DFT results

MoS<sub>2</sub>Te<sub>2</sub>W [P3m1, No. 156] by DFT-HSE06 → calculated VBM–CBM gap 0.9 eV
S<sub>2</sub>Ti [P-3m1, No. 164], 2D form, 3 monolayers by DFT (LDA) → calculated VBM–CBM gap 0.0 eV [experimental value: S2Ti (P-3m1): band gap 1.0 eV (film, 1 layer, ARPES)]
AuPS<sub>4</sub> [I-4, No. 82], (1 0 0) surface plane, 6.6 Å slab by HSEsol → calculated VBM–CBM gap 1.9 eV
Nb<sub>4</sub>NiSn [P4/mcc, No. 124] by PW91 → calculated VBM–CBM gap 0.0 eV
ordered Hf<sub>0.75</sub>Ti<sub>0.25</sub>S<sub>2</sub> [P-3m1, No. 164] by rev-vdW-DF2 → calculated VBM–CBM gap 0.4 eV
body-centered cubic Au, (1 1 1) surface plane, 7.5 Å slab by DFT (LDA) → calculated VBM–CBM gap 0.0 eV [experimental value: bulk Au (phase not stated): band gap 0 eV (a metal, no gap)]
N<sub>5</sub>Sc<sub>4</sub>Y [C2/m, No. 12] by revTPSS → calculated VBM–CBM gap 0.0 eV
O<sub>4</sub>SiTi [Imm2, No. 44], (1 1 0) surface plane, 9.7 Å slab by LAK → calculated VBM–CBM gap 1.0 eV
CSi<sub>5</sub> [I-4m2, No. 119], (1 0 0) surface plane, H-passivated thin film, t = 5.4 Å by DFT-r2SCAN → calculated VBM–CBM gap 0.5 eV
Al2In4As5P [P1] by DFT-PBE → calculated VBM–CBM gap 0.3 eV
layered hexagonal AlN, (11-20) surface plane, 6.6 Å slab by DFT-HSE06 → calculated VBM–CBM gap 3.1 eV [experimental value: bulk AlN (wurtzite, P63mc): band gap 6.02 eV (298 K)]
ordered Mg<sub>0.8</sub>Zn<sub>0.2</sub>O [C2/m, No. 12], (1 0 0) surface plane, 8.6 Å slab by DFT-r2SCAN → calculated VBM–CBM gap 0.5 eV
K<sub>3</sub>O<sub>2</sub>Pt [P4<sub>2</sub>/mnm, No. 136], (1 0 0) surface plane, 12.5 Å slab by DFT-PBE → calculated VBM–CBM gap 0.0 eV
GeSeSnTe [P4mm, No. 99], (1 1 0) surface plane, 5.9 Å slab by HSE06@PBE (remark: doubtful: the step to a band edge, which was taken from another method's bands, may not hold here) → calculated VBM–CBM gap 1.3 eV
CdBiO2Cl [P21/m], sheet, 1 layer by HSE06@PBE → calculated VBM–CBM gap 4.3 eV
alpha-NaFeO2-type BiKS<sub>2</sub> by DFT (LDA) → calculated VBM–CBM gap 1.3 eV [experimental value: band gap 1.55 eV (powder, diffuse reflectance)]
collapsed tetragonal As<sub>2</sub>CaFe<sub>2</sub>, (1 0 0) surface plane, 5.9 Å slab by DFT (LDA) (remark: doubtful) → calculated VBM–CBM gap 0.0 eV
cubic KNbO<sub>3</sub> by DFT-PBE → calculated VBM–CBM gap 1.4 eV
SrCd2As2 [P-3m1] by HSE06@PBE → calculated VBM–CBM gap 0.9 eV
ordered PbS<sub>0.5</sub>Se<sub>0.5</sub> [R-3m, No. 166], (11-20) surface plane, 8.6 Å slab by DFT-PBE → calculated VBM–CBM gap 1.3 eV [experimental value: bulk PbS0.5Se0.5 (alloy, Fm-3m): band gap 0.33 eV (300 K)]
2H-Te<sub>2</sub>W, 2D form, 1-layer slab by rev-vdW-DF2 → calculated VBM–CBM gap 1.1 eV [experimental value: Te2W (1T', 6-layer polytype): band gap 0.06 eV (quantum spin Hall monolayer on bilayer graphene/6H-SiC, scanning tunneling spectroscopy)]
C [R-3, No. 148], (10-11) surface plane, H-passivated thin film, t = 13.4 Å by GLLB-SC → calculated VBM–CBM gap 5.1 eV [experimental value: bulk C (diamond, Fd-3m): band gap 5.4 eV (0 K)]
cubic CdF<sub>2</sub>, (1 1 1) surface plane, 15.8 Å slab by DFT-PBEsol → calculated VBM–CBM gap 2.9 eV [experimental value: bulk CdF2 (cubic fluorite, Fm-3m): band gap 8.0 eV]
ordered Sn<sub>0.25</sub>Si<sub>0.25</sub>Ge<sub>0.5</sub> [I-42d, No. 122] by HSE06@PBE → calculated VBM–CBM gap 1.0 eV
C<sub>3</sub>Ge<sub>2</sub>Sn [Imm2, No. 44], (0 1 0) surface plane, H-passivated thin film, t = 20.0 Å by HSE06@PBE → calculated VBM–CBM gap 2.4 eV
ordered Sb<sub>2</sub>Se<sub>1.5</sub>S<sub>1.5</sub> [P2/m, No. 10], 2D form, 1-layer slab by DFT-HSE06 → calculated VBM–CBM gap 1.1 eV [experimental value: Sb2Se1.5S1.5 (alloy, Pnma): band gap 1.33 eV (nanostructure, optical absorption)]
N<sub>2</sub>SiSr [P2<sub>1</sub>/c, No. 14] by DFT-PBE → calculated VBM–CBM gap 3.1 eV [experimental value: band gap 4.2 eV (powder, diffuse reflectance)]
MgNbO<sub>6</sub>Ta [P-42<sub>1</sub>m, No. 113], (1 0 0) surface plane, 4.7 Å slab by HSE06@PBE → calculated VBM–CBM gap 5.1 eV
Al<sub>3</sub>As<sub>4</sub>Ga<sub>2</sub>P [I-4m2, No. 119] by DFT-PBEsol → calculated VBM–CBM gap 1.1 eV
ordered W<sub>0.5</sub>Mo<sub>0.5</sub>N [P-6m2, No. 187], (11-20) surface plane, 5.7 Å slab by DFT-PBE → calculated VBM–CBM gap 0.0 eV
Co<sub>4</sub>Rh [Immm, No. 71], (0 1 0) surface plane, 5.2 Å slab by DFT-PBEsol → calculated VBM–CBM gap 0.0 eV
orthorhombic perovskite BaO<sub>3</sub>Pb by MS2 → calculated VBM–CBM gap 0.2 eV